Computed values

When CsHAs2MoO9 (P21/c) is calculated with PET-OMat-S (machine-learned potential), the atomic volume is 18 Å³/atom.

When tetragonal GePt3Sc (P4mm, tetragonal) is calculated with GGA-PBEsol, the atomic volume is 18 Å³/atom.

When InSb (P63/mmc) is calculated with LDA, the atomic volume is 27 Å³/atom. In the lab, InSb (F-43m) shows a volume of 33.98 Å³/atom (diffraction).

When monoclinic ordered Si0.5Sn0.5 (Cm, monoclinic) ((001) plane strained biaxially by -0.5%) is calculated with r²SCAN, the atomic volume is 29 Å³/atom.